| compound | symmetry | system | method | remark | result | expt. |
|---|---|---|---|---|---|---|
| GaS | R-3m, No. 166 | 2D slab, 2 layers thick | HSE06@PBE | - | calculated band gap 2.9 eV | GaS (3-layer polytype, R-3m): band gap 2.55 eV (film, room-temperature photoluminescence) |
| Nb3SnSe6S2 | - | 2D slab | PET-OMat-S (machine-learned potential) | doubtful: the cell and its end members may not have kept one structure | enthalpy of mixing from the two-dimensional end members Nb3SnS8 and Nb3SnSe8 of the same structure type 6.075 meV atom⁻¹ | - |
| ε-Au3In | - | (100) surface, 7.1-Å-thick slab | DFT-PBEsol | - | WF 4.9 eV | - |
| güggenite (MgCu2O3) | - | (100) surface, 6.0-Å-thick slab | DFT-PBEsol | - | electronic density of states near the Fermi level (within about 0.2 eV) 0.763 states/eV per atom | - |
| Hg2Zn2S3Se | P3m1, No. 156 | neutral Zn vacancy (V_Zn) (site 2 of 2), pure-element reservoirs, 32-atom supercell | DFT-PBE | doubtful: it includes the strain energy of another functional's geometry | E_f 2.9 eV | - |
| Pt5S2Se8 | C2/m | sheet, 1 layer | PBE+D3(BJ) | - | ΔH_f -0.2 eV per atom | - |
| anti-Ruddlesden–Popper Ca4As2O | I4/mmm, No. 139 | Sn on the As site (Sn_As), 10% Sn-doped | PBE0 | - | calculated gap between the highest occupied and lowest unoccupied levels 1.094 eV; total magnetization of the cell 1 μ_B; maximum local spin moment 0.287 μ_B | - |
| Rb4Au7Sn2 | R-3m, No. 166 | - | DFT-PBEsol | - | electronic density of states near the Fermi level (within about 0.4 eV) 0.253 states/eV per atom | - |
| AlGa2N3 | Imm2, No. 44 | neutral N vacancy (V_N) (next to 1 Al and 3 Ga), supercell of 30 atoms | DFT-PBEsol | - | total magnetization of the cell 1 μ_B; maximum local spin moment 0.054 μ_B | - |
| cubic SrTiO3 | - | S on the O site (S_O), site fraction 1/24 | DFT-PBEsol | - | average distance from the dopant site to its 2 nearest neighbors 2.215 angstrom; relative change in volume per atom 3.403 % | - |
| TiAuCu2 | P4/mmm, No. 123 | (110) surface, 8.9-Å-thick slab | BLYP | - | electronic density of states near the Fermi level (within about 0.2 eV) 0.859 states/eV per atom; spin polarisation of the electronic states near the Fermi level 16.98 %; maximum local spin moment 0.434 μ_B | - |
| Sc3Ga2N5 | C2/m | (100) surface, 10.4 Å film | SevenNet-0 (machine-learned potential) | - | surface formation energy 1.3 J/m² | - |
| corundum-type In2O3 | R-3c | (0001) surface, 7.4 Å film | PBEsol+D3(BJ) | - | E_vac − E_CBM 5.3 eV | In2O3 (Ia-3): electron affinity 4.5 eV |
| In2GaP2As | P3m1, No. 156 | neutral In vacancy (V_In) (next to 3 As and 1 P), pure-element reservoirs, 24-atom supercell | PET-OMAD-S (machine-learned potential) | - | E_f 3.1 eV | - |
| W2S3Se | - | neutral Se-on-S antisite (site 2 of 3) in a sheet, 36-atom cell | DFT-PBEsol | doubtful | E_vac − E_CBM 3.5 eV | - |
| Be | P63/mmc, No. 194 | - | DFT-r2SCAN | - | electronic density of states near the Fermi level (within about 0.4 eV) 0.054 states/eV per atom | - |
| MoTaS3Se | P3m1, No. 156 | - | PBE+D3(BJ) | - | cell parameter a 3.259 angstrom; lattice parameter c 12.14 angstrom | - |
| NaBiTe2 | R3m, No. 160 | - | DFT-PBEsol | - | ΔH_f -0.3 eV per atom | - |
| In6N2As3Sb | P3m1, No. 156 | neutral As vacancy (V_As) (site 3 of 3), supercell of 36 atoms | DFT-PBE | doubtful | total magnetization of the cell 0.123 μ_B; maximum local spin moment 0.037 μ_B | - |
| ceria (CeO2) | Fm-3m | Zr substituting for Ce, 1 in 8 | DFT-PBE | - | substitution energy E_sub 0.6 eV | - |
| TlGaSeTe | R3m | sheet, 1 layer | PBE+D3(BJ) | - | cleavage energy 0.3 J/m² | - |
| TlF-I | P4/nmm | sheet, 2 layers | GLLB-SC | - | calculated direct gap E_g,dir 5.728 eV | - |
| Cu7Zn | P2/m, No. 10 | - | DFT-PBEsol | - | electronic density of states near the Fermi level (within about 0.4 eV) 0.308 states/eV per atom | - |
| CaF2-type CoSi2 | - | (111) surface, 12.2-Å-thick slab | DFT-PBEsol | - | WF 5.0 eV | CoSi2 (Fm-3m): work function 4.62 eV (polycrystal) |